DFT results

At the DFT (PBEsol) level, TiSiO4 (titanium orthosilicate) (Cmmm) (remark: doubtful) shows a static dielectric constant of 103.3. As measured, Ti0.5Si0.5O2 (alloy) has a static permittivity of 23 (sol-gel film calcined at 600 C, 0.5 kHz to 13 MHz, approximate).
According to optB88-vdW, InSbS4 (Cmmm) (pressurized to 2 GPa) (remark: doubtful) has a density of states within about 0.2 eV of the Fermi level of 0.193 states/eV per atom.
At the DFT (r2SCAN) level, PtAgSn2 (P-3m1) (remark: doubtful: it includes the strain energy of another functional's geometry) shows a formation energy of -0.29 eV/atom.
According to PBE0@PBE, Cs2Cd2Br3Cl3 (R-3m) has a calculated band gap of 2.95 eV.
According to DFT (PBEsol), CaMgTe2Se8 (I-4) (pressurized to 2 GPa) has a calculated band gap of 0.00 eV.
According to DFT (PBE), L12 MnPt3 has a volume of 15.2 Å³/atom. Experimentally, MnPt3 (Pm-3m) has a volume of 14.80 Å³/atom (diffraction).
At the vdW-DF level, a two-dimensional structure of MoVS4 shows a density of states within about 0.2 eV of the Fermi level of 0.566 states/eV per atom.
At the PET-OMat-S (machine-learned potential) level, InGa2N2Sb (I-4m2) shows a formation energy of 0.09 eV/atom.
According to rev-vdW-DF2, PtZnO2 (P4/nmm) (remark: doubtful) has a hole mass (harmonic mean over directions) of 3.761 m_e.
According to DFT (PBE), orthorhombic magnesium silicon nitride (Pna21) (+0.8% equibiaxial strain in (001)) has a calculated band gap of 3.87 eV. As measured, unstrained MgSiN2 (Pna21) has a band gap of 5.6 eV (X-ray emission and absorption).
According to PET-OMat-S (machine-learned potential), NbTa2 (P-3m1) has a lowest optical phonon at the zone centre (negative if imaginary) of 84.72 cm⁻¹.
At the DFT (PBE) level, a two-dimensional structure of ordered In0.75Ga0.25Se (+1.2% in-plane uniaxial strain perpendicular to the shortest lattice vector) shows an energy relative to the unstrained cell of 0.599 meV/atom and a uniaxial stress, positive in tension of 0.594 N/m.
At the DFT (LDA) level, SbMnO3 (P63/mmc) shows a net magnetic moment of 0.79 μB/atom.
According to rSCAN, CuAlSiSe4 (I-4) (-3% biaxial strain in the (001) plane) has a calculated band gap of 2.08 eV.
According to PBE+U, Na8Ag6Mn2O9 (P-3) has a largest spin moment on one atom of 4.490 μB.
According to DFT (r2SCAN), CO2 (P6222) (at 9 GPa) has a mean electron effective mass of 1.16 m_e.